When La3FeAl2O9 (P4/mmm) (at 4 GPa) is calculated with PBE, the density of states within about 0.4 eV of the Fermi level is 0.184 states/eV per atom and the spin polarisation near the Fermi level is -59.78 %. We ran RPBE on trigonal Hf3Nb2 intermetallic (P3m1) and found that its density of states within about 0.2 eV of the Fermi level is 1.287 states/eV per atom. We ran PET-OMat-S (machine-learned potential) on tetragonal copper telluride Cu3Te2 (P4mm) (+4.5% biaxial strain in (001), no Poisson relaxation) and found that its energy relative to the unstrained cell is 31.82 meV/atom and its mean in-plane stress, positive in tension is 5.113 GPa. In experiments on Sb (Pm-3m), the volume is 31.55 Å³/atom (diffraction). We ran PBE on simple cubic Sb and found that its volume is 30 Å³/atom. Experimentally, La (Fm-3m) at ambient pressure has a volume of 37.30 Å³/atom (diffraction). We ran PBEsol on La (Im-3m) (at 2 GPa) and found that its volume is 33 Å³/atom. When rhombohedral ordered Ga0.5Al0.5P (R3m) is calculated with GFN1-xTB (tight binding) (remark: without LO-TO splitting), the top optical phonon is 396 cm-1. We ran PBEsol on V3Ge (Pm-3n) (on the lattice of Cr3Ge) and found that its net moment is 0.0 μB/atom. When monoclinic NaHSO4 (P2_1/c) is calculated with MACE-MPA-0+D3(BJ) (machine-learned potential), the volume is 12 Å³/atom. We ran PBE+D3(BJ) on trigonal ordered Hf0.5Zr0.5S2 (P-3m1) (-0.8% equibiaxial strain in (0001)) and found that its lattice constant a is 3.588 Å, its lattice constant c is 11.50 Å, its density is 5.155 g/cm³, its mean distance to the nearest neighbour is 2.542 Å, its shortest distance from Hf to its first shell of neighbours is 2.538 Å and its longest distance from Hf to its first shell of neighbours is 2.538 Å. We ran LDA on orthorhombic Mg3PAs (Pmm2) (-1.5% equibiaxial strain in (010)) and found that its volume is 22 Å³/atom. When trigonal ordered PbCdS1.5Se0.5 (P3m1) is calculated with PBEsol, the energy of formation is -0.4 eV/atom. We ran SevenNet-l3i5 (machine-learned potential) on tetragonal MnCo4Ni3 intermetallic (P-4m2) (+2% axial strain in the [001] direction) and found that its energy relative to the unstrained cell is 2.182 meV/atom and its uniaxial stress, positive in tension is 3.230 GPa. We ran r2SCAN on tetragonal Ta5B2Si (I4/mcm) (using the V5B2Si cell parameters) and found that its mean distance to the nearest neighbour is 2.186 Å and its mean distance from the Ta site to its first shell of neighbours is 2.415 Å. When tetragonal barium calcium lead oxide BaCa2PbO (P4/mmm) (-0.5% equibiaxial strain in (100)) is calculated with PBE, the volume is 27 Å³/atom. We ran PBEsol on rhombohedral TiHfCN (R-3m) (+1% axial strain in the [11-20] direction) and found that its mean transverse strain is -0.215 %. When trigonal ordered ZnS0.5Se0.5 (P3m1) (-0.75% axial strain in the [0001] direction) is calculated with PBEsol, the mean transverse strain is 0.197 %. We ran rigid-ion Morse (force field) on orthorhombic ordered Ba0.5Sr0.5ZrO3 (Amm2) (-1% equibiaxial strain in (001)) (remark: doubtful) and found that its volume is 14 Å³/atom. We ran LDA on rhombohedral LaYGeI2 (R3m) (+3% equibiaxial strain in (0001)) and found that its theoretical band gap is 0.4 eV. We ran PBEsol on orthorhombic silver copper oxide AgCuO (Cmme) (remark: doubtful) and found that its lattice constant b is 7.554 Å and its lattice constant c is 3.923 Å. When tetragonal ordered Sn0.2Si0.3Ge0.5 (I-4m2) (+3% biaxial strain in (100), no Poisson relaxation) is calculated with HSEsol (remark: doubtful: the step to a band edge, which was taken from another method's bands, may not hold here), the theoretical smallest direct gap is 0.326 eV. When orthorhombic cesium lutetium titanium oxide CsLuTi2O6 (Amm2) (at p = 1.5 GPa) is calculated with r2SCAN, the volume is 13 Å³/atom. When trigonal ordered Mg0.25Cd0.5Zn0.25S (P3m1) (+1.6% axial strain in the [11-20] direction) is calculated with PET-OMat-S (machine-learned potential), the energy relative to the unstrained cell is 1.037 meV/atom and the uniaxial stress, positive in tension is 0.855 GPa. When rhombohedral magnesium manganese oxide MgMn4O8 (R-3m) is calculated with WC, the volume is 10 Å³/atom. When monoclinic ordered Hf3Ta0.5Nb0.5C4 (C2/m) is calculated with r2SCAN, the volume is 12 Å³/atom. We ran PBE on trigonal indium gallium phosphide In2GaP3 (P3m1) and found that its density is 4.418 g/cm³, its mean distance to the nearest neighbour is 2.479 Å, its lattice constant a is 4.109 Å, its lattice constant c is 20.17 Å and its mean distance from the P site to its 4 nearest neighbours is 2.519 Å. When tetragonal europium rhodium germanide EuRh9Ge4 (I4/mcm) is calculated with PBE+U, the lattice constant a is 8.515 Å and the lattice constant c is 12.50 Å. We ran LDA on InN (F-43m) (-4.5% biaxial strain in the (001) plane, other dimensions held) and found that its energy relative to the unstrained cell is 66.13 meV/atom and its mean in-plane stress, positive in tension is -17.00 GPa. When Ti3W2Al11 (P4mm) is calculated with PBEsol, the volume is 15 Å³/atom. When tetragonal Hf3GeO8 (P4/mmm) is calculated with PBE, the density is 9.612 g/cm³, the mean distance to the nearest neighbour is 2.171 Å, the lattice constant a is 3.557 Å, the lattice constant c is 10.05 Å and the mean distance from the Ge site to its 8 nearest neighbours is 2.151 Å. We ran mBJ on rhombohedral scandium gallium oxide ScGaO3 (R3c) (using the ScAlO3 cell parameters) (remark: doubtful) and found that its hole mass (harmonic mean over directions) is 2.342 m_e. When unstrained TiS2 (C2/m) is measured, the volume is 39.12 Å³/atom (diffraction). We ran GFN1-xTB (tight binding) on spinel TiS2 (+2.25% equibiaxial strain in (001)) and found that its volume is 19 Å³/atom. When SrPbHf2O6 (Pmm2) (+3% biaxial strain in the (001) plane, other dimensions held) is calculated with PBE (remark: doubtful), the energy relative to the unstrained cell is 25.59 meV/atom.